Task: estimate the PBE result for KTiO2 [R-3m].
Answer: net magnetization 0.00 Bohr magnetons per atom

Q: What does our DFT code (r²SCAN, Freysoldt) give for threefold-coordinated oxygen vacancy adjacent to La in polar HfO2 at Δμ(O) = −3 eV?
A: The adiabatic detrapping energy of the first captured electron is 1.78 eV, the first-electron relaxation energy is 0.984 eV and the binding energy is 1.89 eV.

Q: What does our DFT code (r²SCAN) give for CdTe with P impurities at 10^18.3 cm⁻³, grown at 1000 °C under conditions corresponding to 0.2 on a scale from anion-poor (0) to anion-rich (1) (remark: in holes, at the solubility limit)?
A: The log10 of the doping limit in cm⁻³ is 19.91.

Task: estimate the r2SCAN result for GaN: GaN with 2 C and 1 Si added, and 1 Ga and 1 N removed, in charge state +2, structure 9b0b93.
Answer: energy referenced to the starting point -1.01 eV

Q: What does PBEsol give for ZrRuSi [#62]?
A: The net magnetization is 0.00 Bohr magnetons per atom.

Task: estimate the r2SCAN result for CsPt2Sn2 [P-3m1].
Answer: V/N 30.1 Å3/atom

Q: What does PBE give for BaAu [#62]?
A: The V/N is 34.2 Å3/atom.
In experiments on it, the volume is 32.83 Å³/atom (diffraction).

Q: What does r2SCAN give for a (100)-oriented surface of Ti5NiSb2 [#140]?
A: The work function is 3.99 eV.

Q: What does VASP (PBE) give for an equimolar mixed monolayer of CH3, H and N chemisorbed on C-terminated 3C-SiC(111) strained by +2%?
A: The reaction energy for surface grafting is -0.0464 eV per site, the IE is 4.47 eV and the vacuum level relative to the conduction band minimum is 3.24 eV.

Q: What does VASP (PBEsol) give for Al-doped Ge (10^19.95 cm⁻³) grown at 700 °C (remark: an upper limit)?
A: The log10 of the number of compensating elementary charges per cm³ is 12.

Task: estimate the r2SCAN result for RbHo3Al10C10 [P-3m1].
Answer: ΔHf -0.37 eV per atom

Q: What does r2SCAN give for LuNiSi [#62]?
A: The mass density is 9.11 g/cm3, the decomposition energy (negative if stable) is -36 meV atom⁻¹, the atomization energy per atom is 5.42 eV per atom and the electronic density of states at the Fermi level N(EF) is 0.46 per eV per atom.

Q: What does r²SCAN+rVV10 give for TlAl4As3S2 [#109]?
A: The mass density is 4.23 g/cm3 and the atomization energy per atom is 3.97 eV per atom.

Task: estimate the r2SCAN result for H in an interstitial position (H_i) in TaPtGe [#62].
Answer: binding energy Eb of one inserted H atom -0.47 eV, relaxation volume of one H interstitial 5.0 Å3 and difference in total cell magnetic moment (with minus without one interstitial H atom) 0.00 μB

Q: What does VASP (PBEsol) give for GaAs:C ([C] = 10^15.4 cm⁻³, growth temperature 480 °C, anion share 0.8) (remark: an upper limit)?
A: The log10 of the number of compensating elementary charges per cm³ is 12 and the solid solubility as log10(atoms/cm³) is 10.00.

Task: estimate the r²SCAN+rVV10 result for a (10-1)-oriented surface of RbKCuP [#11].
Answer: electron affinity (semilocal DFT) 0.13 eV and semilocal ionisation potential IP = E_vac − EV 1.38 eV

Q: What does r2SCAN give for CaNi4Cu2 [#136]?
A: The ΔHf is 0.02 eV per atom.

Task: estimate the r2SCAN result for a (201)-oriented surface of NdNi2As2 [#62] (remark: on the NdNiAs side of (201), C next to Ni, H to Nd and Ni).
Answer: r2SCAN final-state (FS) energy of CH4 split into neighbouring adsorbates 0.51 eV

Q: What does DD-RSH-CAM with spin-orbit coupling give for spinel ZnSc2S4?
A: The calculated band gap Eg is 2.00 eV.
Experiment gives it a band gap of 2.1 eV (spinel).

Q: What does r2SCAN give for K6Na4Ba2O7 [#164]?
A: The mass density is 3.27 g/cm3, the decomposition energy (negative if stable) is 36 meV atom⁻¹ and the atomization energy per atom is 3.28 eV per atom.

Q: What does r²SCAN+rVV10 give for KLuSnO4 [Pnma]?
A: The ΔHf is -2.64 eV per atom.

Q: What does r2SCAN give for TiCu2P2 [#164]?
A: The mass density is 5.52 g/cm3, the decomposition energy (negative if stable) is -5 meV atom⁻¹, the atomization energy per atom is 4.45 eV per atom and the electronic density of states at the Fermi level N(EF) is 0.18 per eV per atom.

Task: estimate the r2SCAN result for SmRhSb [#62].
Answer: V/N 22.0 Å3/atom

Q: What does r2SCAN give for NdNi2GeSi [I4mm]?
A: The V/N is 16.1 Å3/atom.